First-principles data

vdW-DF-C09 predicts that monoclinic HfPtSe4 (C2/m, #12) ((100) biaxial strain, ε = -2%) has an energy relative to the unstrained cell of 6.606 meV/atom and a mean in-plane stress, positive in tension of -2.391 GPa.
PBE predicts that WN (C2/m) has a density of states within about 0.2 eV of the Fermi level of 0.198 states/eV per atom and a mean Fermi velocity of 6.180 10⁵ m/s.
MACE-MPA-0 (machine-learned potential) predicts that monoclinic HfZr2TiO8 (Pm, #6) ((010) biaxial strain, ε = -1%) has an energy relative to the unstrained cell of 2.048 meV/atom and a mean in-plane stress, positive in tension of -2.836 GPa.
PET-OMAD-S (machine-learned potential) predicts that hexagonal TaWMoP3 (P-6, #174) (remark: without LO-TO splitting) has a highest zone-center phonon frequency of 403 cm-1.
AM05 predicts that monoclinic Y2Cl3 (C2/m, #12) ((001) biaxial strain, ε = +1.2%) (remark: doubtful) has a mean electron effective mass of 1.61 m_e.
HSE06 gives HfZr2O6 (P-3m1) a theoretical smallest direct gap of 5.401 eV.
r²SCAN predicts that trigonal GaAlN2 (P3m1, #156) ((0001) biaxial strain, ε = +1.5%) has a theoretical smallest direct gap of 3.132 eV.
r2SCAN+rVV10 gives a 2D sheet of BP a theoretical smallest direct gap of 1.076 eV.
PBE+D3(BJ) gives trigonal Mo4S5Se3 (P3m1, #156) ((0001) biaxial strain, ε = -1.2%) a hole mass (harmonic mean over directions) of 1.076 m_e, an energy relative to the unstrained cell of 4.574 meV/atom and a mean in-plane stress, positive in tension of -3.235 GPa.
SevenNet-l3i5 (machine-learned potential) predicts that hexagonal Ti3Mn3Sn2 (P-6m2, #187) has a lowest optical phonon at the zone centre (negative if imaginary) of 68.69 cm⁻¹.
PBE predicts that tetragonal Sn2TeS (P4/mmm, #123) (keeping the Pb2TeS lattice) has a mean distance to the nearest neighbour of 3.163 Å and a mean distance from the Sn site to its 6 nearest neighbours of 3.163 Å.
r²SCAN gives Nb3Si (Pm-3m) a mean Fermi velocity of 3.100 10⁵ m/s.
PBE predicts that In6N5P (Cm) has a density of 6.226 g/cm³, a mean distance to the nearest neighbour of 2.219 Å, a lattice constant a of 13.57 Å, a lattice constant b of 3.678 Å, a lattice constant c of 8.759 Å and a β of the conventional cell of 105.4 °.
SevenNet-l3i5+D3(BJ) (machine-learned potential) gives orthorhombic HfMoO5 (Pmn2_1, #31) (+1.2% uniaxial deformation along [010]) a volume of 14.6 Å³/atom.
GFN1-xTB (tight binding) gives monoclinic InAl5P3As3 (Cm, #8) (remark: without LO-TO splitting) a highest zone-center phonon frequency of 416 cm-1.
GFN1-xTB (tight binding) predicts that a 2D sheet of Zr2Se3S has a hole mass (harmonic mean over directions) of 0.436 m_e.
vdW-DF2 predicts that trigonal WZrSe2Te2 (P3m1, #156) (keeping the WMoSe2Te2 lattice) has a density of states within about 0.2 eV of the Fermi level of 0.572 states/eV per atom.
LDA gives rhombohedral HgZnSTe (R3m, #160) a density of states within about 0.2 eV of the Fermi level of 0.075 states/eV per atom.
PBE gives cubic CsPbBr3 (Pm-3m) (-2.4% uniaxial strain along [110]) a mean electron effective mass of 0.23 m_e.
PBE+D3(BJ) predicts that monoclinic TaTi2SnSe8 (P2/m, #10) (shear strain of +1.12% between the [100] and [010] directions) has a mean distance to the nearest neighbour of 2.582 Å, a shortest distance from Sn to its first shell of neighbours of 2.697 Å and a longest distance from Sn to its first shell of neighbours of 2.726 Å.
PET-MAD-S 1.6 (machine-learned potential) gives orthorhombic perovskite NaSbO3 a volume of 11.3 Å³/atom. Experiment gives it a volume of 11.21 Å³/atom (diffraction).
optB88-vdW gives rhombohedral Li2TaVO6 (R3, #146) a hole mass (harmonic mean over directions) of 2.063 m_e.
PBE predicts that dhcp Co (P6_3/mmc, #194) has a volume of 10.9 Å³/atom. In experiments on Co (Fm-3m), the volume is 11.13 Å³/atom (diffraction).
PBEsol gives cubic RhAgCuAl (F-43m, #216) a formation energy of -0.23 eV/atom.
SevenNet-l3i5 (machine-learned potential) gives PtFe (Pm-3m) (remark: not the ground state) a volume of 14.4 Å³/atom. In the lab, PtFe (P4/mmm) shows a volume of 13.80 Å³/atom (diffraction).
PET-OMAD-S (machine-learned potential) predicts that orthorhombic SnCN2 (Ima2, #46) has a volume of 10.7 Å³/atom.
PBE+D3(BJ) predicts that monoclinic HfZrSe2Te2 (Pm, #6) (+2% uniaxial deformation along [010]) has a lattice constant a of 6.339 Å, a lattice constant b of 3.875 Å, a lattice constant c of 6.552 Å, a density of 7.046 g/cm³, a mean distance to the nearest neighbour of 2.735 Å and a shortest distance from Zr to its first shell of neighbours of 2.676 Å.
PBE gives orthorhombic BaCaHfZrO6 (Pmmm, #47) a volume of 14.5 Å³/atom.
PBEsol predicts that tetragonal LiBGeO4 (I-4, #82) ((001) biaxial strain, ε = +1.2%) (remark: without LO-TO splitting) has a highest zone-center phonon frequency of 918 cm-1.
LDA predicts that hexagonal WMoSe4 (P-6m2, #187) ((0001) biaxial strain, ε = +1%) has a theoretical band gap of 0.82 eV. In experiments on Mo0.5W0.5Se2 (monolayer, P63/mmc), the optical gap is 1.57 eV (monolayer, 300 K, photoluminescence).
PBEsol gives cubic BaH2 (Fm-3m, #225) a lowest optical phonon at the zone centre (negative if imaginary) of 539.6 cm⁻¹ and a mean electronic relative permittivity of 3.999.
LDA predicts that monoclinic Cd5Hg3Te8 (Pm, #6) ((010) biaxial strain, ε = +1.5%) has a volume of 33.8 Å³/atom.